Crystal, Space group, Case, Theory, Remark, Result, experiment
Ti4V3N7, C2/m, -1% uniaxial strain along [100], DFT (LDA), -, theoretical band gap 0.0 eV, -
IrNbO8Ru2, "Cmm2, no. 35", "+2% uniaxial strain along [001], other dimensions held", DFT-PBE, -, density of states within about 0.4 eV of the Fermi level 0.477 states/eV per atom, -
TaNb3As2Bi2, Cm, -, r2SCAN+rVV10, -, theoretical band gap 0.0 eV, -
AgAl3, Pm-3m, -, PET-MAD-S 1.6 (machine-learned potential), -, longitudinal speed of sound in a polycrystal 5.420 km/s; transverse speed of sound in a polycrystal 2.714 km/s; elastic Debye temperature 358.9 K, -
HfSe2, "P42/nmc, no. 137", -, DFT-PBE, -, volume 24 Å³/atom, -
C3PbSn2, "P3m1, no. 156", -2% uniaxial strain along [0001], DFT-r2SCAN, -, theoretical smallest direct gap 0.299 eV, -
Ge3O8Zr, "Immm, no. 71", -, rigid-ion Morse (force field), -, volume 10 Å³/atom, -
Br2Pb, "Cmce, no. 64", -, DFT-HSE06, doubtful: a label or description may not fit the structure that was computed, theoretical band gap 3.4 eV, Br2Pb (Pnma): band gap = 4.23 eV (from exciton spectrum)
Bi3GeScSe7, "P3m1, no. 156", -, GLLB-SC, -, hole mass (harmonic mean over directions) 0.513 m_e, -
GeHfO4, "Cmmm, no. 65", -, SevenNet-0 (machine-learned potential), -, shear modulus (Hill average) 106.2 GPa; Young's modulus (Hill average) 271.9 GPa; Poisson's ratio (Hill average) 0.281; longitudinal speed of sound in a polycrystal 6.686 km/s; transverse speed of sound in a polycrystal 3.693 km/s; elastic Debye temperature 547.5 K, -
Ge2PbTe3, "Immm, no. 71", -, DFT-PBEsol, -, volume 28 Å³/atom, -
Ba2O9Sn3Sr, "P4/mmm, no. 123", -, DFT-PBE, without LO-TO splitting, top optical phonon 721 cm-1, -
CdS4Sc2, "Fd-3m, no. 227", on the lattice of Lu2CdS4, DFT (LDA), -, mean electron mass 0.22 m_e, -
Cs2O, "R-3m, no. 166", -1% biaxial strain in the (0001) plane, DFT-PBE, -, "energy relative to the unstrained cell 0.754 meV/atom; mean in-plane stress, positive in tension -0.255 GPa", -
Pt, -, -, PBE+SOC, -, theoretical band gap 0.0 eV, "band gap = 0 eV (a metal, no gap)"
Pb3CdTe4, Imma, -0.8% biaxial strain in the (100) plane, DFT-r2SCAN, -, longest distance from Pb to its first shell of neighbours 3.355 Å; strain normal to the (100) plane 0.149 %, -
CoO6ScSr3, "R-3c, no. 167", -, PBE+U, -, energy of formation -3.0 eV/atom, -
PbSSnTe, "Pmm2, no. 25", +0.5% biaxial strain in the (001) plane, DFT (LDA), -, longest distance from S to its first shell of neighbours 3.057 Å; strain normal to the (001) plane -0.414 %, -
Hg3SeTe2, "I-4m2, no. 119", on the lattice of Cd3SeTe2, DFT-PBEsol, -, elastic constant C44 19.37 GPa; Poisson's ratio (Hill average) 0.374; longitudinal speed of sound in a polycrystal 2.874 km/s; transverse speed of sound in a polycrystal 1.288 km/s; elastic Debye temperature 136.0 K, -
HfN4Nb3, "Cm, no. 8", -, DFT-PBEsol, -, density of states within about 0.4 eV of the Fermi level 0.318 states/eV per atom, -
GeMgO6Zn4, "P3m1, no. 156", -, DFT-PBE, -, mean electron mass 0.23 m_e, -
LuO7Si2Y, "C2, no. 5", "+1.6% uniaxial strain along [001], other dimensions held", DFT (LDA), -, theoretical band gap 4.6 eV, -
IIn2Sb, -, two-dimensional crystal, vdW-DF-C09, -, hole mass (harmonic mean over directions) 0.185 m_e, -
beta-brass (CuZn), Pm-3m, -, CHGNet 0.3.0 (machine-learned potential), -, bulk modulus 97 GPa, "bulk modulus = 116.1 GPa (298 K, adiabatic, from single-crystal elastic constants, ultrasonic)"
BaCaO6Ti2, "P4/mmm, no. 123", -, DFT-PBE, -, density 4.935 g/cm³; mean distance to the nearest neighbour 2.122 Å; lattice constant a 3.963 Å; lattice constant c 7.910 Å; mean distance from the Ti site to its 6 nearest neighbours 1.980 Å, -
rock-salt SrO, Fm-3m, at 8 GPa, HSE06@PBE, -, theoretical smallest direct gap 5.029 eV, "SrO (NaCl type, Fm-3m) at ambient pressure: smallest direct gap = 5.79 eV (single crystal, 2 K, direct gap at X point)"
4H-Se2Sn, "P63mc, no. 186", -, PBE+D3(BJ), -, bulk modulus 34 GPa, -
27R-CSi, "R3m, no. 160", +1% biaxial strain in the (0001) plane, GFN1-xTB (tight binding), -, theoretical band gap 2.3 eV, "unstrained CSi (hexagonal, P63mc): band gap = 3.26 eV"
ordered Sn0.5Ge0.5, "P63mc, no. 186", "+2.4% uniaxial strain along [0001], other dimensions held", GFN1-xTB (tight binding), -, lowest optical phonon at the zone centre (negative if imaginary) 34.21 cm⁻¹, -
Sr2HfSnO6, P4/mcc, -, MACE-MPA-0 (machine-learned potential), -, energy of formation -3.0 eV/atom, -
SSeW, "P-3m1, no. 164", P-3m1 order with 15% unlike pairs, optB88-vdW, doubtful: it includes the strain energy of another functional's geometry, energy relative to the P3m1 order 2.467 meV/atom, -
SeTeTi, -, two-dimensional crystal, DFT-PBEsol, doubtful, work function 5.0 eV, -